When Eu at the Sr position in Ba2SrIn in P4/mmm, tetragonal (1 in 8) is calculated with DFT-r2SCAN, the substitution energy is 0.20 eV.
We ran DFT-r2SCAN on a (11-20)-oriented IrCo2Ni surface in P-6m2, hexagonal (3.9 Å film) and found that its net moment is 1.50 μB/atom.
We ran DFT-r2SCAN on a (1 0 0)-oriented TiIn2 surface in Cmmm, orthorhombic (8.5 Å film) and found that its calculated band gap is 0.00 eV.
We ran MACE-MPA-0 (machine-learned potential) on a (11-20)-oriented Au2AgInSb surface in P3m1, trigonal (6.4 Å film) and found that its surface energy is 0.47 J/m2.
When a neutral vacant Al site (site 2 of 2) in BeAl2Te4 in I-4, tetragonal (35-atom cell) is calculated with EV93, the net spin moment of the cell is 0.994 μB and the largest spin moment on one atom is 0.129 μB.
We ran DFT-PBEsol on the (110) surface of TiRu2Ge in Fm-3m (6.4 Å film) (remark: doubtful) and found that its density of states within about 0.2 eV of the Fermi level is 0.757 states/eV per atom.
We ran DFT-r2SCAN on MgMoFe4 in F-43m (remark: doubtful) and found that its density of states within about 0.4 eV of the Fermi level is 0.652 states/eV per atom, its spin polarisation near the Fermi level is 21.13 % and its largest spin moment on one atom is 2.495 μB.
We ran DFT-PBEsol on Rh at the Y position in Y2C3N6 in P-1, triclinic (1 in 6) and found that its substitution energy is 7.89 eV.
When a neutral Tl interstitial in CsTlBr2 in R-3m, rhombohedral (28-atom cell) is calculated with DSH, the calculated widest gap near the Fermi level is 2.665 eV, the calculated gap between filled and empty levels is 2.036 eV, the net spin moment of the cell is 1 μB and the largest spin moment on one atom is 0.179 μB.
When a (11-20)-oriented Nb2VWC3 surface in R3m, rhombohedral (4.6 Å film) is calculated with r2SCAN+SOC (remark: doubtful: it includes the strain energy of another functional's geometry), the surface energy is 2.99 J/m2.
When P at the O position (site 2 of 2) in MgSeO3 in Pnma, orthorhombic (1 in 24) is calculated with DFT-r2SCAN, the net spin moment of the cell is 1 μB and the largest spin moment on one atom is 0.339 μB.
We ran DFT-PBEsol on a (0 0 1)-oriented RhCo surface in P2/m, monoclinic (18.9 Å film) and found that its mean distance to the nearest neighbour is 2.502 Å, its distance between the film's outermost nuclei is 16.89 Å and its shortest distance between two atoms is 2.443 Å.
We ran DFT-r2SCAN on FeCo3 in R-3m, rhombohedral and found that its volume is 11.1 Å³/atom.
We ran DFT-r2SCAN on Hf at the Ba position in BaLaTi2O5 in P4/mmm, tetragonal (1 in 4) and found that its lattice constant a is 3.944 Å, its lattice constant c is 7.713 Å, its mean distance from the doped site to its 12 nearest neighbours is 2.600 Å and its change in volume per atom is -1.299 %.
When Sb substituting for Sn (site 2 of 2) in TaPd12Sn3 in P4/mmm (1 in 6) is calculated with DFT-r2SCAN, the density of states within about 0.4 eV of the Fermi level is 0.331 states/eV per atom.
When a (1 1 0)-oriented La5P4S surface in I4/mmm, tetragonal (11.9 Å film) is calculated with DFT-PBEsol, the surface energy is 0.69 J/m2.
We ran mBEEF on La at the Mo position in A15 Mo3Ir (1 in 24) (remark: doubtful: it includes the strain energy of another functional's geometry) and found that its substitution energy is 2.91 eV.
We ran DFT-PBEsol on CdHg6SeTeS5 in Cm, monoclinic and found that its energy of formation is -0.24 eV/atom.
When the (11-20) surface of Ti4CuAl3 in R3m (4.3 Å film) is calculated with DFT-r2SCAN, the mean distance to the nearest neighbour is 2.576 Å, the distance between the film's outermost nuclei is 2.775 Å and the shortest distance between two atoms is 2.303 Å.
We ran PET-OMat-S (machine-learned potential) on Co2NiAu6Ga6 in R3, rhombohedral and found that its shear modulus (Hill average) is 17.48 GPa, its Young's modulus (Hill average) is 49.62 GPa, its highest zone-centre vibration of the computed cell is 220.7 cm⁻¹, its energy of mixing from CoAu2Ga2 and NiAu2Ga2 in the P3m1 structure is -1.124 meV/atom, its Poisson's ratio (Hill average) is 0.419 and its longitudinal speed of sound in a polycrystal is 3.313 km/s.
When a neutral Zr-on-In antisite in Zr6PdIn in Pm-3 (32-atom cell) is calculated with DFT-r2SCAN, the mean outward shift of the defect site's first shell of neighbours is -0.007 Å and the largest shift of a host atom is 0.034 Å.
When a (11-20)-oriented HfZrTi2N4 surface in R-3m, rhombohedral (7.8 Å film) is calculated with DFT-r2SCAN, the work function is 3.00 eV.
When a (1 1 0)-oriented FeCo5Ga4 surface in P4/mmm, tetragonal (6.0 Å film) is calculated with PET-OMat-S (machine-learned potential), the surface energy is 1.57 J/m2.
We ran SOGGA on a (10-10)-oriented Ni2Sn surface in P63/mmc, hexagonal (11.0 Å film) and found that its calculated band gap is 0.00 eV.
We ran HISS on Zn at the Al position (next to 6 Al, 2 Cu and 4 W) in W2RuCuAl4 in Pmm2, orthorhombic (1 in 16) (remark: doubtful: the cells may differ in a second way, such as a distortion that only some of them made, so their differences needn't come from the stated change) and found that its density of states within about 0.4 eV of the Fermi level is 0.305 states/eV per atom.
When Ba3SrCa4Bi4S2 in Amm2 is calculated with DFT-HSE06, the energy of mixing from Sr2Ca2Bi2S and Ba2Ca2Bi2S in the I4/mmm structure is 1.970 meV/atom.
When a neutral In-on-Te antisite (site 4 of 6) in a sheet of BiIn2SbTe6 (20-atom cell, from the pure elements) is calculated with DFT-PBEsol, the defect formation energy is 1.49 eV.
When a (1 0 1)-oriented MgTi surface in P4/nmm, tetragonal (13.7 Å film) is calculated with EAM (force field), the surface energy is 0.90 J/m2.
We ran r2SCAN+D3(BJ) on Li substituting for Cu in chalcopyrite CuGaS2 in I-42d (1 in 10) and found that its substitution energy is -1.95 eV.
When Cr at the vanadium position in palmierite-type Ba3V2O8 (1 in 4) is calculated with DFT-HSE06 (remark: doubtful: the run may have ended in a false, metastable or unconverged electronic or spin state), the calculated widest gap near the Fermi level is 2.153 eV and the calculated gap between filled and empty levels is 0.931 eV. In the lab, undoped Ba3V2O8 (R-3m) shows an optical gap of 3.57 eV (powder, diffuse reflectance edge).
When a (110) film of MoNi2Zn (about 7 Å thick) is calculated with vdW-DF-cx, the work function is 4.61 eV.
When Ti8FeCo7 in Fd-3m, cubic (far pair) is calculated with DFT-r2SCAN, the shortest distance between the two Fe atoms is 5.173 Å.